CHGNet 0.3.0+D3(BJ) (machine-learned potential) predicts that HfPtS<sub>4</sub> (hafnium platinum sulfide) (P2/m) ((100) in-plane biaxial strain of +3%) (remark: doubtful: it relaxed to a cell whose proportions differ from the given one's by over 8%) has a cell volume per atom of 19.6 Å3/atom.

DFT (PBEsol) predicts that intermetallic YCd (Pm-3m) (at the lattice parameters of YZn) has a mean nearest-neighbor separation of 3.048 Å and an avg. NN distance at the Cd site (8 neighbors) of 3.048 Å.

DFT-LDA gives B<sub>3</sub>P<sub>2</sub>As (Cm) a cell volume per atom of 11.9 Å3/atom.

r2SCAN meta-GGA predicts that NaLaHfZrO<sub>6</sub> (F-43m) has a density of 6.366 g cm⁻³, a mean nearest-neighbor separation of 2.212 Å, a cell length a of 8.196 Å and an avg. NN distance at the Zr site (6 neighbors) of 2.060 Å.

As measured, Cu2CoSnSe4 (I-42m) has a volume of 22.72 Å³/atom (diffraction). PET-OMat-S (machine-learned potential) predicts that copper cobalt tin selenide (Cu<sub>2</sub>CoSnSe<sub>4</sub>) (Fmm2) has a cell volume per atom of 23.2 Å3/atom.

DFT (PBE) gives intermetallic Zn<sub>2</sub>Al<sub>3</sub> (C2/m) a N(E) within ~0.2 eV of E<sub>F</sub> of 0.354 states/eV per atom.

DFT (PBE) predicts that tetragonal perovskite lead titanate (biaxially strained by +1.5% in the (001) plane, cell otherwise fixed) (remark: doubtful: it relaxed to a cell whose proportions differ from the given one's by over 8%) has a hole effective mass (harmonic mean over directions) of 0.642 m_0, a ΔE vs. the undeformed cell of 4.282 meV atom⁻¹ and an average in-plane normal stress (+ tensile, − compressive) of 3.505 GPa.

r2SCAN meta-GGA gives Ge<sub>11</sub>Si (P3m1) an average electron effective mass of 0.04 m_0.

DFT (PBE) predicts that SnHf<sub>5</sub>N<sub>8</sub> (tin hafnium nitride) (R-3m) has a density of 9.944 g cm⁻³, a mean nearest-neighbor separation of 2.115 Å, a cell length a of 6.455 Å, a c of 15.60 Å and an avg. 1NN shell distance (Hf site) of 2.164 Å.

DFT (PBE) predicts that a 2D sheet of HgSnCl<sub>4</sub> (mercury tin chloride) has a mean nearest-neighbor separation of 2.758 Å, a thickness between the outermost atoms of 3.004 Å, a cell length a of 4.111 Å, a b of 7.209 Å and an avg. NN distance at the Hg site (6 neighbors) of 2.742 Å.

DFT (PBE) gives wurtzite cadmium oxide (biaxially strained by +3% in the (11-20) plane, cell otherwise fixed) a ΔE vs. the undeformed cell of 16.91 meV atom⁻¹ and an average in-plane normal stress (+ tensile, − compressive) of 5.223 GPa.

DFT (PBEsol) gives NbMo (R-3m) a cell length a of 3.073 Å, a c of 12.30 Å, a density of 9.350 g cm⁻³, a mean nearest-neighbor separation of 2.711 Å and a shortest interatomic distance involving Mo of 2.711 Å.

In experiments on unstrained In2O3 (corundum (α), R-3c), the optical gap is 3.7 eV. DFT (PBEsol) predicts that corundum-type indium oxide (R-3c) ((11-20) in-plane biaxial strain of +2%) has a theoretical bandgap of 0.95 eV.

DFT-LDA gives Na<sub>3</sub>BrI<sub>2</sub> (P4/mmm) a theoretical bandgap of 1.92 eV.

HSE06 hybrid DFT gives LaOH (Fddd) (under 9 GPa) a theoretical minimum direct energy gap of 3.169 eV.

DFT (PBE) gives lithium orthotellurate (Li<sub>6</sub>TeO<sub>6</sub>) (R-3) ((0001) in-plane biaxial strain of +3.6%) an average in-plane normal stress (+ tensile, − compressive) of 4.364 GPa.